{"formula": "MnZnO3", "sg": "R32", "xc": "DFT (LDA)", "remark": "doubtful", "CBM effective mass [m_e]": 3.02}
{"formula": "V2Pb3O7", "sg": "No. 68", "xc": "PBE+U", "V/N [Å³/atom]": 14.1}
{"formula": "NbTaLi2O6", "sg": "No. 146", "case": "+1.5% biaxial strain in the (0001) plane", "xc": "SevenNet-l3i5 (machine-learned potential)", "strain energy [meV atom⁻¹]": 4.730, "average in-plane stress (tensile positive) [GPa]": 4.273}
{"formula": "TaLaBa2O6", "sg": "No. 148", "case": "+4.5% biaxial strain in the (0001) plane", "xc": "PET-OMAD-S (machine-learned potential)", "V/N [Å³/atom]": 17.0}
{"formula": "AlGaIn2O6", "sg": "No. 187", "xc": "DFT-PBE", "lattice parameter a [angstrom]": 3.329, "length of lattice vector c [angstrom]": 12.12, "density [g cm⁻³]": 6.028, "average nearest-neighbor distance ⟨dNN⟩ [angstrom]": 1.985, "minimum first-shell distance around Al [angstrom]": 1.888, "largest Al–ligand distance in the first coordination shell [angstrom]": 1.922}
{"formula": "ordered Ga0.5Al0.5Bi", "sg": "No. 115", "case": "-2% uniaxial strain along [001]", "xc": "DFT-PBE", "remark": "doubtful; without LO-TO splitting", "highest-frequency Γ mode without LO–TO splitting [cm⁻¹]": 274}
{"formula": "fluorite-type SiO2", "sg": "Fm-3m", "xc": "MACE-MPA-0 (machine-learned potential)", "V/N [Å³/atom]": 8.0, "measured": "SiO2 (P3121): volume = 12.56 Å³/atom (diffraction)"}
{"formula": "Ge2VSbTe5", "sg": "No. 156", "xc": "SCAN", "N(E) within ~0.2 eV of EF [states/eV per atom]": 0.377, "near-EF spin polarization [%]": 80.16, "maximum site-projected spin moment [μB]": 2.361}